ScSbSe2Te in R3m, uniaxial strain ε = +1.5% along [1-100] / r2SCAN+rVV10 / harmonic mean of the directional hole effective masses 0.286 m0 / ΔE vs. the undeformed cell 1.288 meV/atom / uniaxial stress (+ tensile, − compressive) 1.025 GPa
HgSO4 (mercury(II) sulfate) in Pmn2_1 / PBEsol (remark: doubtful) / harmonic mean of the directional hole effective masses 1.559 m0
GaScN2 in R-3m / PBEsol / harmonic mean of the directional hole effective masses 0.603 m0
SbTaF8 in P2/m / r2SCAN / harmonic mean of the directional hole effective masses 1.346 m0
Mo2S3Se in P3m1 / PBE+D2 / harmonic mean of the directional hole effective masses 0.778 m0
ZrGeSi4N8 in Pm / GFN1-xTB (tight binding) (remark: doubtful) / harmonic mean of the directional hole effective masses 2.275 m0
PtTiS4 in P2/m, using the ZrPtS4 cell parameters / PBE+D3(BJ) (remark: doubtful: the gap is so narrow that the bands may be inverted) / harmonic mean of the directional hole effective masses 0.546 m0
SnZrPb2O6 in P4mm / PBE / harmonic mean of the directional hole effective masses 0.684 m0
TiSi2C3 in P3m1, -3% biaxial strain parallel to (0001) / GLLB-SC / harmonic mean of the directional hole effective masses 0.824 m0
Ga2Al2P3As in Pm, at 2 GPa / PBE / harmonic mean of the directional hole effective masses 0.299 m0
WMo3S8 in Imm2, -0.75% uniaxial strain along [100] / GFN1-xTB (tight binding) (remark: doubtful) / harmonic mean of the directional hole effective masses 1.202 m0
CsH2SbO4 in P2_1, -2.25% biaxial strain parallel to (001) / revPBE (remark: doubtful) / harmonic mean of the directional hole effective masses 7.944 m0
GeSi5N8 in Pm, uniaxial strain ε = +1% along [100] / GFN1-xTB (tight binding) / harmonic mean of the directional hole effective masses 1.851 m0 / ΔE vs. the undeformed cell 0.721 meV/atom / uniaxial stress (+ tensile, − compressive) 2.017 GPa
SeS2 (selenium disulphide) in C2, at 4 GPa / r2SCAN+D3(BJ) (remark: doubtful) / harmonic mean of the directional hole effective masses 0.420 m0
CdSnO2 in P4mm, using the SnZnO2 cell parameters / r2SCAN+rVV10 / harmonic mean of the directional hole effective masses 0.709 m0
GeO2 (germanium oxide) in Cc, +0.75% biaxial strain parallel to (001) / LDA (remark: doubtful) / harmonic mean of the directional hole effective masses 5.001 m0
InYBa2Se5 in Cmc2_1, (001) in-plane biaxial strain of +1%, no out-of-plane cell relaxation / r2SCAN / harmonic mean of the directional hole effective masses 0.605 m0 / ΔE vs. the undeformed cell 1.438 meV/atom / average in-plane normal stress (+ tensile, − compressive) 0.844 GPa
TiSiO4 (titanium orthosilicate) in I4_1md, -1.5% biaxial strain parallel to (100) / GLLB-SC / harmonic mean of the directional hole effective masses 1.799 m0
AlIn4P5 in R3m, uniaxial strain ε = +2% along [0001] / PBEsol / harmonic mean of the directional hole effective masses 0.162 m0 / ΔE vs. the undeformed cell 3.421 meV/atom / uniaxial stress (+ tensile, − compressive) 2.274 GPa
B-tantalum(V) oxide in C2/c, -1.2% biaxial strain parallel to (001) / PBEsol (remark: doubtful) / harmonic mean of the directional hole effective masses 3.368 m0
NaTcO4 (sodium technetate(VII)) in I4_1/a, at 3 GPa / r2SCAN / harmonic mean of the directional hole effective masses 2.539 m0
In2GaAlO6 in Cm, -1% biaxial strain in the (001) plane / PBEsol / harmonic mean of the directional hole effective masses 2.485 m0 / ΔE vs. the undeformed cell 1.848 meV/atom / average in-plane normal stress (+ tensile, − compressive) -2.285 GPa
α-HFeO2, +1% biaxial strain parallel to (010) / PBE / harmonic mean of the directional hole effective masses 1.497 m0 / maximum spin magnetic moment on a single atom 3.674 Bohr magnetons / ΔE vs. the undeformed cell 0.772 meV/atom / average in-plane normal stress (+ tensile, − compressive) 1.781 GPa; vs experiment: unstrained HFeO2 (Pnma): ordered moment = 3.8 μB (powder, for Fe, quoted from Bocquet and Kennedy)
AlGa2Sc3N6 in Cm / PBE / harmonic mean of the directional hole effective masses 0.946 m0